crystal; symmetry; case; method; remark; result; expt.
MgZn2O3; P3m1; -1.2% uniaxial strain along [11-20]; OFR2; -; calculated VBM–CBM gap 1.16 eV; MgZn2O3 (alloy, P63mc): band gap 3.99 eV (film, optical transmission)
Sc5Ag4Al; P4/mmm; +1.5% biaxial strain in the (100) plane, other dimensions held; HSE06 hybrid DFT; -; calculated VBM–CBM gap 0.00 eV; -
tetragonal Zr₂HgGa; #123; -; WC; -; "N(E) within ~0.2 eV of E_F 0.759 states/eV per atom; average Fermi velocity 3.939 10⁵ m/s"; -
hexagonal NaNbS₂; #187; -2% biaxial strain in the (0001) plane; HLE17; -; electron band mass 0.65 m_e; -
tetragonal MgScBi; #129; -; LAK; -; atomic volume 26.6 Å³ per atom; -
Zr2CuAu3; P4mm; -; MACE-MPA-0 (machine-learned potential); -; "G_H 23.03 GPa; isotropic Young's modulus in the Voigt–Reuss–Hill (VRH) scheme 65.46 GPa; second-order elastic constant C11 139.1 GPa; second-order elastic constant C12 137.6 GPa; second-order elastic constant C13 117.4 GPa; second-order elastic constant C33 257.1 GPa"; -
rhombohedral Be₂Mg₃Se₂Te₃; #160; +1% biaxial strain in the (0001) plane; HSE06 hybrid DFT; -; calculated VBM–CBM gap 2.30 eV; -
Au2AgSn; R3m; on the lattice of Au2CuSn; DFT (PBEsol); -; calculated VBM–CBM gap 0.00 eV; -
orthorhombic K₂MnFeF₇; #74; -; PBE+U; -; E_f -2.96 eV/atom; -
trigonal Ti₄S₆SeTe; #156; -; PET-OMAD-S (machine-learned potential); doubtful: it includes the strain energy of another functional's geometry; E_f -1.26 eV/atom; -
CaLa2PbO6; R-3; -; N12; -; atomic volume 15.3 Å³ per atom; -
monoclinic Ag₂ZnSi₂; #12; -; HSE06 hybrid DFT; -; N(E) within ~0.2 eV of E_F 0.257 states/eV per atom; -
CsAuF6; R-3; -; r2SCAN meta-GGA; -; E_f -1.72 eV/atom; -
tetragonal strontium indate; #139; -; TASK; -; m_h* (harmonic average over directions) 1.758 m_e; -
orthorhombic TaNb₂VN₄; #25; +3% biaxial strain in the (001) plane, other dimensions held; r2SCAN meta-GGA; without LO-TO splitting; highest Γ-point phonon frequency 600 cm⁻¹; -
Sr3Cr2O8; R-3m; -0.75% uniaxial strain along [0001]; MACE-MPA-0 (machine-learned potential); -; "energy relative to the unstrained structure 0.307 meV/atom; stress along the uniaxial loading direction (positive for tension) -0.911 GPa"; -